PdGaSn [P4mm, tetragonal], at 4 gigapascals by PBEsol -> near-Fermi-level density of states (DOS, window half-width ≈ 0.2 eV) 0.447 states/eV per atom
Re (rhenium) [P63/mmc, hexagonal] by MS0 -> near-Fermi-level density of states (DOS, window half-width ≈ 0.2 eV) 0.678 states/eV per atom, mean magnitude of the group velocity on the Fermi surface 5.551 10⁵ m/s
NbSn [I4/mmm, tetragonal], uniaxial ε_[001] = +1.6%, ε⊥ = 0 by OFR2 -> near-Fermi-level density of states (DOS, window half-width ≈ 0.2 eV) 0.742 states/eV per atom, mean magnitude of the group velocity on the Fermi surface 3.455 10⁵ m/s
Hg2ZnS2Se [I4mm] by OFR2 -> near-Fermi-level density of states (DOS, window half-width ≈ 0.2 eV) 0.341 states/eV per atom
AgPt7 [R-3m, rhombohedral], at 7.5 gigapascals by mBEEF -> near-Fermi-level density of states (DOS, window half-width ≈ 0.2 eV) 1.453 states/eV per atom
Ag3Pd3InSb [Imm2, orthorhombic], (010)-plane biaxial strain: +2.4%, cell clamped out of plane by r²SCAN+SOC -> near-Fermi-level density of states (DOS, window half-width ≈ 0.2 eV) 0.369 states/eV per atom
Mn2CoS2O4 [Cm], -1.6% uniaxial strain along [010] by PBEsol+SOC -> near-Fermi-level density of states (DOS, window half-width ≈ 0.2 eV) 0.380 states/eV per atom, maximum atom-resolved spin moment 2.764 μ_B, max. abs. orbital moment on a single atom 0.018 μ_B
Co2PdSi2 [P4/mbm, tetragonal] by WC -> near-Fermi-level density of states (DOS, window half-width ≈ 0.2 eV) 0.541 states/eV per atom
Zr2AgAuHg4 [Amm2, orthorhombic] by SOGGA -> near-Fermi-level density of states (DOS, window half-width ≈ 0.2 eV) 0.547 states/eV per atom
Ta2Cu [Fmmm, orthorhombic], using the Ta2Au cell parameters by vdW-DF-cx -> near-Fermi-level density of states (DOS, window half-width ≈ 0.2 eV) 0.729 states/eV per atom, mean magnitude of the group velocity on the Fermi surface 4.741 10⁵ m/s
Mo5Ni [C2/m, monoclinic] by HSE12s -> near-Fermi-level density of states (DOS, window half-width ≈ 0.2 eV) 0.568 states/eV per atom
MgLa3Ce3Sn [P-4m2], +3% biaxial strain in the (110) plane by optB86b-vdW+SOC -> near-Fermi-level density of states (DOS, window half-width ≈ 0.2 eV) 2.977 states/eV per atom, maximum atom-resolved spin moment 0.880 μ_B, max. abs. orbital moment on a single atom 0.402 μ_B
Zr2Ru3IrSi2Ge [Amm2] by vdW-DF2 -> near-Fermi-level density of states (DOS, window half-width ≈ 0.2 eV) 0.531 states/eV per atom
CaFeIrGe2 [I-4m2, tetragonal] by vdW-DF2 -> near-Fermi-level density of states (DOS, window half-width ≈ 0.2 eV) 0.805 states/eV per atom, near-EF spin polarization -54.14 %, maximum atom-resolved spin moment 1.654 μ_B
Ni2Al3 [I4/mmm], -2.4% uniaxial strain along [100] by AM05 -> near-Fermi-level density of states (DOS, window half-width ≈ 0.2 eV) 0.263 states/eV per atom
L10 FeNi [P4/mmm, tetragonal] by WC -> near-Fermi-level density of states (DOS, window half-width ≈ 0.2 eV) 0.642 states/eV per atom, mean magnitude of the group velocity on the Fermi surface 4.481 10⁵ m/s, near-EF spin polarization -23.67 %, maximum atom-resolved spin moment 2.518 μ_B; vs experimental value: FeNi (alloy, Fm-3m): ordered moment 2.6 μB (for Fe, neutron diffuse scattering)
NbAg3 [P4/nmm], on the lattice of HfAg3 by MS-B86bl -> near-Fermi-level density of states (DOS, window half-width ≈ 0.2 eV) 0.519 states/eV per atom
Zr2PdSi2 [Immm, orthorhombic], uniaxially strained by +3% along [010] by PBEsol -> near-Fermi-level density of states (DOS, window half-width ≈ 0.2 eV) 0.619 states/eV per atom, strain energy per atom 9.337 meV per atom, uniaxial stress (+ tensile, − compressive) 5.967 GPa
Zr2InC MAX phase by HSE06 -> near-Fermi-level density of states (DOS, window half-width ≈ 0.2 eV) 0.220 states/eV per atom, Voigt–Reuss–Hill shear modulus 95.25 GPa, VRH-averaged elastic modulus E 229.3 GPa, elastic stiffness coefficient c11 276.8 GPa, elastic stiffness coefficient c12 65.98 GPa, elastic stiffness coefficient c13 59.89 GPa
V3Al [Pm-3n, cubic] by PBEsol (remark: doubtful: the cell's symmetry or starting geometry may have kept it from a lower structure) -> near-Fermi-level density of states (DOS, window half-width ≈ 0.2 eV) 1.940 states/eV per atom
Cs2CrClBr5 [I4mm, tetragonal], biaxial ε∥ = -1.2%, (001) plane by SOGGA -> near-Fermi-level density of states (DOS, window half-width ≈ 0.2 eV) 0.948 states/eV per atom, near-EF spin polarization 78.60 %, maximum atom-resolved spin moment 2.305 μ_B, strain energy per atom 0.185 meV per atom, mean in-plane normal stress in the tension-positive convention -0.174 GPa
MgNi2B2 [I4/mmm] by PBEsol+SOC -> near-Fermi-level density of states (DOS, window half-width ≈ 0.2 eV) 0.535 states/eV per atom
Pd3Si4 [R-3m, rhombohedral] by vdW-DF-cx -> near-Fermi-level density of states (DOS, window half-width ≈ 0.2 eV) 0.325 states/eV per atom
MnCo7 [Fm-3m], +1% biaxial strain in the (001) plane by LAK -> near-Fermi-level density of states (DOS, window half-width ≈ 0.2 eV) 0.550 states/eV per atom, near-EF spin polarization -56.91 %, maximum atom-resolved spin moment 3.301 μ_B